Within r²SCAN+D3(BJ), L12 lanthanum tristannide (Pm-3m, no. 221) (remark: doubtful: the k-mesh, or the interpolation on it, may be too coarse) is found to have a density of states N(E) averaged over approximately EF ± 0.2 eV of 0.563 states/eV per atom and a mean magnitude of the group velocity on the Fermi surface of 6.540 10⁵ m/s. CdHgBr2I2 (P-4m2) (-1.5% biaxial strain in the (001) plane) was studied in PBE+D3(BJ), where its volume per atom equals 36 Å³ per atom. Within GFN1-xTB (tight binding), Ti2NbVN4 (C2/m, no. 12) (remark: without LO-TO splitting) is found to have a maximum zone-center phonon frequency (no LO-TO splitting) of 556 1/cm. Within PET-MAD-S 1.6+D3(BJ) (machine-learned potential), Mg2SO (P4/mmm) (-1% biaxial strain in the (001) plane) is found to have an E(ε) − E(0) of 2.067 meV atom⁻¹ and a half-trace of the in-plane stress tensor (compression negative) of -2.464 GPa. Within DFT-r2SCAN, SnSi6C7 (R3m, no. 160) is found to have a CBM effective mass of 0.44 mₑ. BaAlSiH (P3m1) (-1% biaxial strain in the (0001) plane) was studied in revPBE, where its CBM effective mass equals 0.29 mₑ. Within DFT-PBE, ordered SnS1.5Se0.5 (Ima2, no. 46) (-1% biaxial strain in the (001) plane) is found to have a maximum distance from Sn to its first-shell neighbors of 2.709 Å and an out-of-plane strain ε⊥ for the (001) orientation of 0.526 %. ordered Ga0.5Al0.5As0.5Sb0.5 (R3m, no. 160) was studied in DFT-PBE, where its GH equals 33.78 GPa, its Young's modulus E in the Hill approximation equals 83.98 GPa, its c11 equals 105.7 GPa, its c12 equals 32.15 GPa and its c13 equals 25.60 GPa. ordered MoS0.25Se1.75 (Cm, no. 8) was studied in GFN1-xTB (tight binding) (remark: doubtful: it relaxed to a cell whose proportions differ from the given one's by over 8%), where its directionally averaged hole effective mass (harmonic mean) equals 1.246 mₑ. Within HSEsol, ordered Mg0.5Zn0.5O (R-3m, no. 166) (+1% uniaxial strain along [0001]) is found to have a calculated minimum vertical band gap of 3.945 eV. In experiments on Mg0.5Zn0.5O (alloy, P63mc), the band gap is 4.5 eV (film). ordered Sn0.125Ge0.625Si0.25 (P3m1, no. 156) (P3m1 order with 20% unlike pairs) was studied in PET-MAD-S 1.6 (machine-learned potential), where its volume per atom equals 24 Å³ per atom. Within DFT-r2SCAN, β-silver iodide is found to have a volume per atom of 36 Å³ per atom. When it is measured, the volume is 34.03 Å³/atom (diffraction). Within DFT-PBEsol, zircon-type lutetium orthovanadate (I41/amd, no. 141) is found to have a calculated minimum vertical band gap of 2.859 eV. Measurements on LuVO4 (I41/amd) find a band gap of 3.76 eV (optical absorption). ZrMnSn2 (Pmm2, no. 25) (no spin) was studied in DFT-r2SCAN (remark: doubtful: it includes the strain energy of another functional's geometry), where its energy referenced to the solution from a ferromagnetic initial guess equals 1434 meV per Mn atom. Within DFT-PBE, SrAl2ZrO6 (P4/mmm, no. 123) (remark: without LO-TO splitting) is found to have a maximum zone-center phonon frequency (no LO-TO splitting) of 808 1/cm. Within DFT-r2SCAN, a nanosheet of ordered GaSe0.75S0.25 (remark: doubtful) is found to have a directionally averaged hole effective mass (harmonic mean) of 2.646 mₑ. bixbyite manganese(III) oxide (Ia-3, no. 206) (+1.5% uniaxial strain along [001]) was studied in MACE-MPA-0 (machine-learned potential), where its E(ε) − E(0) equals 0.786 meV atom⁻¹ and its stress along the uniaxial loading direction (positive for tension) equals 1.733 GPa. InAlO3 (R32, no. 155) (-0.5% biaxial strain in the (0001) plane) was studied in DFT-PBEsol, where its E(ε) − E(0) equals 0.730 meV atom⁻¹ and its half-trace of the in-plane stress tensor (compression negative) equals -2.107 GPa. ordered CdS0.25Se0.5Te0.25 (Pmm2, no. 25) was studied in Stillinger-Weber (force field), where its incompressibility equals 51 GPa. TaVO5 (I4mm, no. 107) was studied in DFT-PBE, where its volume per atom equals 17 Å³ per atom. In the lab, TaVO5 (Pnma) shows a volume of 16.19 Å³/atom (diffraction). W4Mo2Ir3Ag3 (Pm, no. 6) (-1% biaxial strain in the (001) plane) was studied in DFT-r2SCAN, where its lattice parameter a equals 4.894 Å, its b equals 4.463 Å, its unit-cell parameter c equals 8.390 Å, its theoretical density equals 16.56 g/cm³, its mean distance to the closest neighbouring atom equals 2.715 Å and its minimum first-shell distance around Ag equals 2.729 Å. Within DFT (LDA), PbSnO3 (Amm2) (+0.75% biaxial strain in the (010) plane) (remark: without LO-TO splitting) is found to have a maximum zone-center phonon frequency (no LO-TO splitting) of 628 1/cm. ordered Ga0.5Al0.5 (P-3m1, no. 164) (+3.6% biaxial strain in the (0001) plane, other dimensions held) was studied in DFT (LDA), where its density of states N(E) averaged over approximately EF ± 0.2 eV equals 0.413 states/eV per atom. PbHfO2S (P4/mmm, no. 123) (at 3 GPa) was studied in AM05, where its calculated electronic band gap equals 1.4 eV. ordered AlP0.5As0.5 (P3m1, no. 156) (on the lattice of Ga2PAs) was studied in DFT-PBEsol, where its directionally averaged hole effective mass (harmonic mean) equals 0.336 mₑ. Ta2Nb3P5 (Amm2) was studied in DFT-r2SCAN, where its calculated electronic band gap equals 0.0 eV. Zr2Pd3AlCl2 (I-4m2) (at 2 GPa) was studied in DFT (LDA), where its calculated electronic band gap equals 0.0 eV. CdSnO2 (I4mm, no. 107) (on the lattice of MgSnO2) was studied in PBE+D3(BJ), where its calculated electronic band gap equals 0.8 eV. Within PET-MAD-S 1.6 (machine-learned potential), LiCuAl2 (P-3m1, no. 164) is found to have a volume per atom of 19 Å³ per atom. CsVO2 (P4/mmm, no. 123) was studied in DFT-PBE (remark: not the ground state), where its calculated electronic band gap equals 0.0 eV. Within PET-OMat-S (machine-learned potential), GeSi2 (Cm) (+0.8% uniaxial strain along [010]) is found to have a volume per atom of 23 Å³ per atom. GeZr2O6 (C222, no. 21) was studied in DFT-PBE, where its theoretical density equals 2.853 g/cm³, its mean distance to the closest neighbouring atom equals 1.849 Å, its lattice parameter a equals 6.104 Å, its b equals 10.18 Å, its unit-cell parameter c equals 6.578 Å and its average Zr-site bond length (4 nearest neighbors) equals 1.963 Å.